Compound & Symmetry & Case & Theory & Remark & Result & measured \\
\hline
NiTeSe & P3m1 & +2% uniaxial strain along [0001], other dimensions held & PET-OMat-S (machine-learned potential) & - & ΔE vs. the undeformed cell 1.589 meV/atom; uniaxial normal stress (compression negative) 1.179 GPa & - \\
B2 TiCu & Pm-3m, #221 & - & PBE & doubtful & mean density of states in a window of roughly ±0.2 eV centred on E_F 0.770 states/eV per atom; average band velocity magnitude at E_F 3.055 10⁵ m/s; polycrystalline shear modulus in the Voigt-Reuss-Hill approximation 44.42 GPa; isotropic Young's modulus in the Voigt–Reuss–Hill (VRH) scheme 119.5 GPa; C11 159.8 GPa; C44 67.44 GPa & TiCu (amorphous): Young's modulus = 96.7 GPa (293 K) \\
Ge2Bi2Te5 & Cm & -0.8% biaxial strain in the (001) plane & PBE & - & a-axis length 13.72 Å; lattice parameter b 6.147 Å; c 9.724 Å; density 6.689 g cm⁻³; average distance from each atom to its closest neighbor 2.877 Å; min. Ge–1NN distance 2.747 Å & unstrained Ge2Bi2Te5 (trigonal, P-3m1): density = 7.244 g/cm³ (calculated from lattice parameters) \\
Al2PAs & Pmm2, #25 & - & HSE06@PBE & - & calculated bandgap 2.06 eV & - \\
La2FeAlO6 & I4/m, #87 & -1.5% biaxial strain in the (110) plane & MACE-MPA-0 (machine-learned potential) & - & ΔE vs. the undeformed cell 4.776 meV/atom; mean in-plane stress σ_∥ (positive = tensile) -4.384 GPa & - \\
Zr2N2S & P6_3/mmc, #194 & +3% uniaxial strain along [1-100], other dimensions held & LDA & - & static dielectric constant ε_0 22.8 & - \\
LiFeS2O8 & C2/m, #12 & - & PBEsol & - & a-axis length 7.924 Å; lattice parameter b 5.196 Å; density 3.076 g cm⁻³; average distance from each atom to its closest neighbor 1.553 Å; β (conventional cell) 93.72 degrees; min. S–1NN distance 1.442 Å & - \\
CoInCu & P3m1, #156 & - & optB88-vdW & - & mean density of states in a window of roughly ±0.4 eV centred on E_F 1.040 states/eV per atom; largest on-site spin moment 1.399 Bohr magnetons & - \\
WMn3Co4P4 & Pm, #6 & +2.25% biaxial strain in the (100) plane & PBE & doubtful & ΔE vs. the undeformed cell 12.24 meV/atom & - \\
Pt2O & P-3m1, #164 & - & MACE-MPA-0 (machine-learned potential) & doubtful: it relaxed to a cell whose proportions differ from the given one's by over 8% & mean atomic volume 13.5 A^3/atom & - \\
ScPb2TaO6 & P4/mmm, #123 & started as Pmmm & r2SCAN & - & calculated E_g^dir 2.450 eV & - \\
wurtzite AlN & - & -1% uniaxial strain along [0001] & PET-MAD-S 1.6 (machine-learned potential) & - & mean atomic volume 10.3 A^3/atom & unstrained AlN (P63mc): volume = 10.43 Å³/atom (diffraction) \\
LuTmIn2 & Fm-3m, #225 & - & MACE-MPA-0 (machine-learned potential) & - & formation enthalpy -0.42 eV per atom & - \\
W6CdSnSe6 & P-6, #174 & - & PBE & - & density 9.864 g cm⁻³; average distance from each atom to its closest neighbor 2.731 Å; a-axis length 8.774 Å; c 4.565 Å; average distance from the Sn site to its 12 nearest neighbors 3.397 Å & - \\
ScInAl2O6 & R3, #146 & -4.5% uniaxial strain along [0001] & SevenNet-0 (machine-learned potential) & - & ΔE vs. the undeformed cell 12.75 meV/atom; uniaxial normal stress (compression negative) -8.777 GPa & - \\
magnetite (Fe3O4) & Fd-3m, #227 & - & r²SCAN+rVV10 & - & calculated bandgap 0.00 eV & - \\